First-principles data

According to GGA-PBEsol, In5 N4 P1 [#160] (uniaxial [11-20] strain of +2%) has a near-Fermi-level density of states (DOS, window half-width ≈ 0.2 eV) of 0.058 states/eV per atom, a ΔE vs. the undeformed cell of 2.488 meV per atom and an axial stress under uniaxial loading (tensile positive) of 2.335 GPa.
At the DFT-LDA level, Ni2AuIn [F-43m] shows a near-Fermi-level density of states (DOS, window half-width ≈ 0.2 eV) of 0.591 states/eV per atom and an avg. Fermi velocity v_F of 5.805 10⁵ m/s.
At the r²SCAN level, MnCo4Pd [P3m1] shows a near-Fermi-level density of states (DOS, window half-width ≈ 0.2 eV) of 0.569 states/eV per atom, a spin polarization near the Fermi level of -52.18 % and a highest spin moment of any atom of 3.717 Bohr magnetons.
According to HSE, Cu2 Gd2 In1 [#127] has a near-Fermi-level density of states (DOS, window half-width ≈ 0.2 eV) of 0.420 states/eV per atom and a highest spin moment of any atom of 7.266 Bohr magnetons. In experiments on it, the ordered moment is 7 μB (for Gd, 2 K, saturation magnetisation per Gd).
According to GGA-PBEsol, C3 Hf1 Si1 Ti3 [#160] (uniaxial [0001] strain of +1%) has a near-Fermi-level density of states (DOS, window half-width ≈ 0.2 eV) of 0.302 states/eV per atom, a ΔE vs. the undeformed cell of 1.204 meV per atom and an axial stress under uniaxial loading (tensile positive) of 3.107 GPa.
According to MGGAC, Ag1 Hg8 [#139] has a near-Fermi-level density of states (DOS, window half-width ≈ 0.2 eV) of 0.324 states/eV per atom.
At the HSE level, W3Mo3Ni2 [P4mm] (+4.5% shear strain between [001] and [110]) shows a near-Fermi-level density of states (DOS, window half-width ≈ 0.2 eV) of 0.624 states/eV per atom, a ΔE vs. the undeformed cell of 12.23 meV per atom and a shear component of the stress tensor of 6.289 GPa.
According to MS0, V2Rh3 [I4/mmm] has a near-Fermi-level density of states (DOS, window half-width ≈ 0.2 eV) of 1.151 states/eV per atom.
According to r²SCAN, Bi2 Mn6 P1 [#189] (ferromagnetic configuration) (remark: doubtful: it relaxed to a cell whose proportions differ from the given one's by over 8%) has a near-Fermi-level density of states (DOS, window half-width ≈ 0.2 eV) of 0.324 states/eV per atom, a spin polarization near the Fermi level of 72.12 % and a highest spin moment of any atom of 3.822 Bohr magnetons.
According to OFR2, In3PAs2 [P4/mmm] has a near-Fermi-level density of states (DOS, window half-width ≈ 0.2 eV) of 0.435 states/eV per atom.
According to GGA-PBEsol, ZrV2C [Cmcm] has a near-Fermi-level density of states (DOS, window half-width ≈ 0.2 eV) of 0.741 states/eV per atom.
At the PBEsol+SOC level, Mg1 N5 Zr4 [#87] shows a near-Fermi-level density of states (DOS, window half-width ≈ 0.2 eV) of 0.226 states/eV per atom.